Computed values

magnesite (MgCO3) in R-3c by DFT (PBEsol) => volume 9 Å³ per atom [lab value: volume = 9.31 Å³/atom (diffraction)]
Al5 In1 Sb6 in C222, uniaxial strain ∥ [100]: +3.6% by DFT (PBEsol) => lattice constant a 6.449 Å, lattice constant b 18.45 Å, lattice constant c 6.154 Å, density 4.448 g/cm³, mean distance to the nearest neighbour 2.694 Å, shortest distance from Al to its first shell of neighbours 2.679 Å
bromargyrite (AgBr), P = 3 GPa by GFN1-xTB (tight binding) => volume 24 Å³ per atom [lab value: AgBr (Fm-3m) at ambient pressure: volume = 24.07 Å³/atom (diffraction)]
S2 Ta1, two-dimensional (2D) nanosheet by DFT (LDA) => lattice constant a 3.307 Å, mean distance to the nearest neighbour 2.447 Å, height between the outermost atoms 3.060 Å, shortest distance from Ta to its first shell of neighbours 2.447 Å, longest distance from Ta to its first shell of neighbours 2.447 Å
Pd2Cu3 in P4/mmm by DFT (PBE) (remark: doubtful) => density of states within about 0.2 eV of the Fermi level 0.399 states/eV per atom
F2 Sn1 in P41212, uniaxial strain ∥ [100]: -1.6% by DFT (PBE) (remark: without LO-TO splitting) => top optical phonon 414 cm⁻¹
C1 In1 Sc1 Zr1 in P-6m2, (10-10) in-plane biaxial strain of -2% by DFT (PBE) => density of states within about 0.2 eV of the Fermi level 0.596 states/eV per atom
Mo1 Ta1 Te4 in Pm by rev-vdW-DF2 => energy of formation -0.3 eV per atom
semi-Heusler MnCuSb by DFT (PBE) (remark: not the ground state) => density of states within about 0.2 eV of the Fermi level 0.446 states/eV per atom, mean Fermi velocity 5.589 10⁵ m/s, spin polarisation near the Fermi level -23.74 %, largest spin moment on one atom 4.317 μB [lab value: ordered moment = 3.95 μB (cubic half-Heusler, for Mn)]
Co1 O3 Sb1 in P4mm by DFT (LDA) => net moment 0.0 μB per atom
PbSiGe2 in P3m1, -1.5% biaxial strain in the (0001) plane by DFT (r2SCAN) (remark: doubtful) => mean Fermi velocity 4.723 10⁵ m/s
Ge1 Si1 Sn2 in P3m1 by rSCAN (remark: doubtful: it includes the strain energy of another functional's geometry) => energy of formation 0.1 eV per atom
Ba3 La1 Mn2 O8 in Amm2 by DFT (r2SCAN) => calculated gap between filled and empty bands at the mesh's k-points, which can be wider than the band gap (0 if under 0.1 eV) 0.00 eV
cubic AlSb, (001) in-plane biaxial strain of +2% by PW91 => calculated band gap 1.0 eV [lab value: unstrained AlSb (F-43m): band gap = 1.6 eV (300 K)]
Mn1 O2 Zn1 in P-6m2 by DFT (LDA) (remark: not the ground state) => density of states within about 0.2 eV of the Fermi level 0.279 states/eV per atom, mean Fermi velocity 3.125 10⁵ m/s, spin polarisation near the Fermi level 20.53 %, largest spin moment on one atom 4.153 μB
Al1 Cu1 F4 in Cmmm by DFT (PBEsol) => density 3.807 g/cm³, mean distance to the nearest neighbour 1.871 Å, lattice constant b 7.553 Å, lattice constant c 2.838 Å, mean distance from the Al site to its 6 nearest neighbours 1.837 Å
Ge1 Ni2 O4 in Fd-3m, (001) in-plane biaxial strain of +1.6% by DFT (PBE) (remark: doubtful) => mean electron mass 0.77 electron masses
Ti2PtPdSi4 in Pm by DFT (PBE) => energy of formation -0.5 eV per atom
Ag1 Cl1 La1 N1 in R3m, (0001) in-plane biaxial strain of +3% by DFT (PBEsol) => volume 20 Å³ per atom
Ga4 N3 P1 in P-43m, keeping the Ga4AsN3 lattice by SCAN (remark: doubtful: the gap is so narrow that the bands may be crossed or inverted) => calculated smallest direct gap 0.032 eV
As1 Fe6 Sn1 in P-6m2, (0001) in-plane biaxial strain of -1% by DFT (PBE) => density of states within about 0.2 eV of the Fermi level 0.622 states/eV per atom, spin polarisation near the Fermi level -9.24 %, largest spin moment on one atom 2.413 μB, energy relative to the unstrained cell 1.915 meV/atom, mean in-plane stress, positive in tension -2.399 GPa
Ni1 Ru1 in P4/mmm, keeping the NiFe lattice by DFT (LDA) => density of states within about 0.2 eV of the Fermi level 1.043 states/eV per atom, mean Fermi velocity 4.644 10⁵ m/s, largest spin moment on one atom 0.000 μB
Ca2AlNbO6 in P4/mmm by DFT (PBE) => elastic constant C33 284.6 GPa, elastic constant C44 79.51 GPa
Ge2 Si2 Ti1 Zr1 in C2 by optB88-vdW => energy of formation -0.4 eV per atom